{"compound": "tantalum pentoxide", "space_group": "Cmmm", "system": "(010) surface plane, 13.0 Å slab", "method": "DFT (PBEsol)", "surface energy σ [J m⁻²]": 0.75}
{"compound": "Ir2Pd3", "space_group": "Immm", "method": "PET-OMat-S (machine-learned potential)", "arithmetic mean of the Voigt and Reuss shear moduli [GPa]": 87.84, "aggregate Young's modulus Y (VRH) [GPa]": 232.6}
{"compound": "C2GeSi2Sn", "space_group": "P3m1", "system": "N replacing C (next to 3 Si and 1 Sn), site fraction 1/8", "method": "r2SCAN+D3(BJ)", "density of states within about 0.4 eV of the Fermi energy [states/eV per atom]": 0.090}
{"compound": "Al", "space_group": "I4/mmm", "system": "Ag substituting for Al, 1 in 36", "method": "r2SCAN meta-GGA", "density of states within about 0.4 eV of the Fermi energy [states/eV per atom]": 0.364}
{"compound": "gallium arsenide", "system": "(110) surface plane, 4.0 Å slab", "method": "PBE+D3(BJ)", "electron affinity [eV]": 3.67, "lab value": "electron affinity = 4.07 eV (single crystal, (110) face, photoelectric threshold minus gap)"}
{"compound": "Li2NbO6Ta", "space_group": "R3", "system": "neutral Nb vacancy, 40-atom supercell", "method": "DFT (PBE)", "average outward displacement of the defect's nearest neighbors [angstrom]": 0.291, "largest displacement magnitude among host-lattice atoms [angstrom]": 0.826}
{"compound": "Mg2O3Zn", "space_group": "P2/m", "system": "neutral Zn-on-Mg antisite (site 3 of 3), 48-atom supercell", "method": "r2SCAN meta-GGA", "average outward displacement of the defect's nearest neighbors [angstrom]": 0.025, "largest displacement magnitude among host-lattice atoms [angstrom]": 0.026}
{"compound": "SrAl2Si2", "space_group": "P-3m1", "system": "(11-20) surface, 10.4 Å film", "method": "DFT (PBEsol)", "remark": "doubtful: the gap is so narrow that the bands may be crossed or inverted", "calculated band gap [eV]": 0.07}
{"compound": "niobium dioxide", "space_group": "C2/m", "system": "(100) surface plane, 6.2 Å slab", "method": "DFT-LDA", "remark": "doubtful: it includes the strain energy of another functional's geometry", "surface energy σ [J m⁻²]": 1.71}
{"compound": "Ba2C2ClIN2S2", "space_group": "Pm", "method": "optB88-vdW", "cell volume per atom [Å³ per atom]": 25.3}
{"compound": "GeN4Si2", "space_group": "P1", "system": "neutral N vacancy (site 9 of 16), 28 atoms per supercell, pure elements as reference", "method": "r2SCAN+rVV10", "remark": "doubtful: it includes the strain energy of another functional's geometry", "defect formation enthalpy ΔHf [eV]": 4.70}
{"compound": "Si2GeSn", "space_group": "P-6m2", "system": "Sb substituting for Sn, 1 in 8", "method": "DFT (PBEsol)", "length of lattice vector a [angstrom]": 4.062, "c lattice constant [angstrom]": 13.39, "mean distance between the dopant and its 4 nearest neighbours [angstrom]": 2.619, "change in average atomic volume [%]": 0.171}
{"compound": "Al8RuTaTi2", "space_group": "Amm2", "system": "neutral Al vacancy (next to 6 Al, 2 Ru, 1 Ta and 3 Ti), 36 atoms per supercell, pure elements as reference", "method": "r2SCAN meta-GGA", "remark": "doubtful: it includes the strain energy of another functional's geometry", "defect formation enthalpy ΔHf [eV]": 2.05}
{"compound": "MnP-type ZrTe", "space_group": "Pnma", "method": "DFT (PBE)", "density of states within about 0.2 eV of the Fermi energy [states/eV per atom]": 0.427}
{"compound": "rutile titanium dioxide", "space_group": "P42/mnm", "method": "r2SCAN meta-GGA", "cell volume per atom [Å³ per atom]": 10.5, "lab value": "volume = 10.41 Å³/atom (diffraction)"}
{"compound": "In2O5P", "space_group": "P-1", "method": "SevenNet-l3i5+D3(BJ) (machine-learned potential)", "cell volume per atom [Å³ per atom]": 12.7, "lab value": "volume = 12.28 Å³/atom (diffraction)"}
{"compound": "chromium silicon telluride", "space_group": "R-3", "method": "LDA (VWN)", "total magnetic moment per atom [μB/atom]": 0.60, "lab value": "saturation moment per atom = 0.56 μB (single crystal, 2 K, vibrating sample magnetometry)"}
{"compound": "TaMoSSe3", "space_group": "P3m1", "system": "neutral Se vacancy (site 2 of 3), 24-atom cell", "method": "PBE+D3(BJ)", "remark": "doubtful", "density of states within about 0.4 eV of the Fermi energy [states/eV per atom]": 0.512}
{"compound": "B2 nickel monoaluminide", "system": "(110) surface plane, 12.2 Å slab", "method": "DFT-LDA", "work function [eV]": 4.99, "lab value": "work function = 4.81 eV (CsCl structure (B2), (110) face, photoemission low-energy cutoff)"}
{"compound": "Ba2F3H", "space_group": "R3m", "system": "(11-20) surface plane, 8.7 Å slab", "method": "DFT (PBEsol)", "calculated smallest direct gap [eV]": 3.423}
{"compound": "C2SiZr", "space_group": "R3m", "system": "Al replacing Si, site fraction 1/7", "method": "DFT (PBEsol)", "ΔE_sub [eV]": 0.83}
{"compound": "BiSSbTe2", "space_group": "C2/m", "method": "PBE+D3(BJ)", "ΔEf [eV/atom]": -0.20}
{"compound": "Sc5Si3", "space_group": "P63/mcm", "system": "Ti replacing Sc (8-fold site), 10% Ti-doped", "method": "r2SCAN meta-GGA", "length of lattice vector a [angstrom]": 7.851, "c lattice constant [angstrom]": 5.750, "mean distance between the dopant and its 8 nearest neighbours [angstrom]": 2.778, "change in average atomic volume [%]": -2.651}
{"compound": "Si4Ti3Zr", "space_group": "Pmmm", "method": "DFT (PBEsol)", "cell volume per atom [Å³ per atom]": 15.0}
{"compound": "CrN2W", "space_group": "R3", "method": "DFT (PBEsol)", "volumetric mass density [g/cc]": 12.19, "mean nearest-neighbor separation [angstrom]": 2.059, "length of lattice vector a [angstrom]": 4.789, "c lattice constant [angstrom]": 16.29, "mean Cr–neighbor distance (6 nearest neighbors) [angstrom]": 2.077}
{"compound": "barium pernitride", "space_group": "C2/c", "system": "(010) surface plane, 6.5 Å slab", "method": "DFT (PBEsol)", "surface energy σ [J m⁻²]": 0.62}
{"compound": "rock-salt ScN", "space_group": "Fm-3m", "system": "neutral Sc vacancy, 32-atom cell, Sc-rich", "method": "DFT (PBE)", "defect formation enthalpy ΔHf [eV]": 9.13}
{"compound": "CsCl-type FeV", "method": "DFT (PBE)", "total magnetic moment per atom [μB/atom]": 0.38, "lab value": "net moment = 0.41 μB/atom (roughly)"}
{"compound": "MgS3Te3Zn5", "space_group": "Pm", "method": "r2SCAN meta-GGA", "length of lattice vector a [angstrom]": 7.127, "b-axis length [angstrom]": 4.114, "c lattice constant [angstrom]": 9.993}
{"compound": "AlIn2O6Sc", "space_group": "P-6m2", "system": "F replacing O (next to 1 Al), site fraction 1/18", "method": "AM05", "calculated widest band gap in the vicinity of the Fermi level [eV]": 2.002, "calculated E_LUMO − E_HOMO [eV]": 0.000}
{"compound": "GeSi4Sn3", "space_group": "Cm", "system": "As replacing Ge, site fraction 1/4", "method": "DFT-LDA", "density of states within about 0.4 eV of the Fermi energy [states/eV per atom]": 0.130}
{"compound": "NbBi", "space_group": "I41md", "system": "(110) surface, 4.1 Å film", "method": "DFT (PBE)", "work function [eV]": 4.28}